First-principles data

Formula & Symmetry & Case & measured & Theory & Remark & Result \\
\hline
cubic antiperovskite Ba₃SnO & - & under biaxial strain of -3% in the (001) plane & unstrained Ba3SnO (Pm-3m): volume 32.34 Å³/atom (diffraction) & DFT-PBEsol & - & volume per atom 30.0 Å^3/atom \\
Ge1 In2 S4 & I4̄m2 & - & - & PET-OMAD-S (machine-learned potential) & - & lowest zone-centre optic mode frequency (negative when imaginary) -109.4 cm⁻¹ \\
C₁₀H₁₈Br₂N₄S₂Sn & P1̄ & uniaxial strain ∥ [010]: -2.4% & unstrained C10H18Br2N4S2Sn (P-1): volume 11.75 Å³/atom (293 K, diffraction) & rVV10 & doubtful: the cells may differ in a second way, such as a distortion that only some of them made, so their differences needn't come from the stated change & volume per atom 11.1 Å^3/atom \\
molybdenum dioxide & Pa3̄ & +1.2% shear, axes [001] and [110] & - & DFT-PBEsol & - & calculated band gap Eg 0.00 eV \\
Ni1 Pd1 Si2 Zr1 & I4̄m2 & - & - & RPA@r2SCAN & - & formation energy -0.74 eV/atom \\
Nb1 Se2 Te2 W1 & P3m1 & (0001) biaxial strain, ε∥ = +1%, ε⊥ = 0 & - & vdW-DF-cx & doubtful: the average over energy may be far from the value at the Fermi level itself, and can even change the other way & electronic DOS in a window of about ±0.4 eV centered on the Fermi energy 0.459 states/eV per atom \\
Al1 Pt8 & I4/mmm & uniaxial strain ∥ [001]: -3% & - & MEAM (force field) & - & volume per atom 14.7 Å^3/atom \\
C₂H₄Bi₄ & Cc & - & - & rVV10 & - & calculated direct gap Eg,dir 0.584 eV \\
Bi2 Ge2 O7 & Fd3̄m & - & - & DD-r2SCANH & - & calculated direct gap Eg,dir 4.902 eV \\
F2 O2 Pd1 & P1̄ & under 1 GPa pressure & - & DD-RSH-CAM & - & calculated band gap Eg 3.24 eV \\
dizirconium silicide & Pnma & under biaxial strain of +2.4% in the (001) plane & - & DFT-PBEsol & - & electronic DOS in a window of about ±0.4 eV centered on the Fermi energy 0.967 states/eV per atom; elastic strain energy 12.15 meV/atom; average in-plane stress (tensile positive) 4.439 GPa \\
VRu2Ga & Pm-3m & - & - & DFT-r2SCAN & - & ΔE relative to the Fm3̄m configuration 52.05 meV/atom \\
Al7 As3 P4 & R3m & - & - & vdW-DF-C09 & - & volume per atom 21.9 Å^3/atom \\
GdGaO3 & Pm-3m & - & - & DFT-PBEsol & - & volume per atom 11.0 Å^3/atom \\
Bi1 Nb1 O6 Sn2 & R3 & - & - & r2SCAN+rVV10 & - & effective mass of electrons 1.07 m₀ \\
Ga1 In1 Se2 & Imma & - & - & DFT-r2SCAN & - & density 6.142 g/cm^3; average nearest-neighbour interatomic distance 2.839 Å; lattice parameter a 8.063 Å; lattice parameter b 11.41 Å; c lattice constant 8.050 Å \\
plutonium trichloride & - & two-dimensional (2D) nanosheet & - & PBEsol+SOC & doubtful & electronic DOS in a window of about ±0.2 eV centered on the Fermi energy 1.952 states/eV per atom \\
Mg2 Mn2 S3 Se1 & Cm & - & - & DFT-HSE06 & - & largest atomic spin magnetic moment 4.471 μ_B \\
Be3N2 & P63/mmc & - & - & DFT-PBEsol & - & effective mass of electrons 0.34 m₀ \\
Sc2Ge2S7 & C2/m & - & - & HLE16 & - & calculated direct gap Eg,dir 1.010 eV \\
RuNi3 & Pm-3m & on the lattice of RuPd3 & - & PBEsol+SOC & - & total magnetic moment per atom 1.09 μB/atom \\
Cu1 Fe4 Ta5 & P4/mmm & - & - & HSEsol & - & electronic DOS in a window of about ±0.2 eV centered on the Fermi energy 0.452 states/eV per atom; spin polarization near EF 41.13 %; largest atomic spin magnetic moment 2.017 μ_B \\
Ge1 Si7 & Cm & (010) biaxial strain, ε∥ = +1.6%, ε⊥ = 0 & - & DFT-PBEsol & doubtful & effective mass of electrons 0.27 m₀ \\
Al2 As3 In3 N2 & R3m & - & - & DFT-PBEsol & - & formation energy -0.15 eV/atom \\
Au2 Ca1 Se2 & P3̄m1 & - & - & PBEsol+D3(BJ) & doubtful: it includes the strain energy of another functional's geometry & formation energy -0.57 eV/atom \\
Cd1 O8 Zn7 & P3m1 & - & - & DFT-r2SCAN & - & formation energy -1.59 eV/atom \\
Ge4 S3 Sn1 Te2 & R3m & under biaxial strain of +0.8% in the (0001) plane & - & DFT-PBEsol & - & elastic strain energy 0.823 meV/atom; average in-plane stress (tensile positive) 0.792 GPa \\
Ag2InGaSe4 & I-4 & - & - & PET-OMAD-S (machine-learned potential) & - & stiffness matrix element C11 44.81 GPa; stiffness matrix element C12 36.45 GPa; stiffness matrix element C13 9.42 GPa; stiffness matrix element C33 22.41 GPa; stiffness matrix element C44 -0.33 GPa \\
magnesium germanium nitride & R3̄m & uniaxial strain ∥ [11̄00]: -0.5% & - & DFT-HSE06 & - & volume per atom 9.3 Å^3/atom \\
Mg1 N1 O1 Y1 & Pca2₁ & - & - & DFT-r2SCAN & doubtful & harmonic mean of the directional hole effective masses 0.460 m₀ \\
AlLu2TaO7 & Cmcm & - & - & DFT-r2SCAN & - & volume per atom 12.2 Å^3/atom \\
Cd6 S1 Se2 Te3 & C2/m & - & - & PET-MAD-S 1.6 (machine-learned potential) & - & volume per atom 25.0 Å^3/atom \\